crystal	symmetry	system	method	remark	largest single-site spin moment (m_max) [μB]	experiment
BaNbRhO6	P312	(11-20) surface, 7.9 Å film	LDA	-	0.392	-
SrNi2F6	P-31m	-	r²SCAN+rVV10	-	1.755	-
Ti2MnF9	P-3m1	-	r²SCAN+rVV10	-	4.388	-
K2H6CoP2O8	C2/m	-	r2SCAN	-	2.668	-
TiVO4	Pmma	(100) surface, 3.8 Å film	HISS	doubtful: the result may have an error that comes from the set-up or the analysis	0.818	-
RhTaBaO6 (11-20) surface	P312	7.9 Å film	PBEsol	-	0.318	-
CsVS2	C2/c	(001) surface, 10.3 Å film	MS1	-	2.077	-
CoPt2O6	P-31m	(10-11) surface, 12.0 Å film	HISS	-	3.230	-
copper(I) chromite	Cmcm	-	r2SCAN	-	2.555	CuCrO2 (R-3m): ordered moment = 2.8 μB (for Cr, give or take 0.2, the largest moment of an elliptical helix, at 5 K, by neutron diffraction, on a single crystal)
H4MnO2Cl2	C2/m	V_{H}^{0} defect, 36-atom cell	r2SCAN	not the ground state; doubtful: two programs disagree under PBEsol	4.557	-
Pd2NpGe2 (1 0 0) surface	I4/mmm	4.1 Å film	HSE06	doubtful: the result may have an error that comes from the set-up or the analysis	3.798	-
CuUBa2O6	I4/m	-	PBEsol+U	-	0.612	-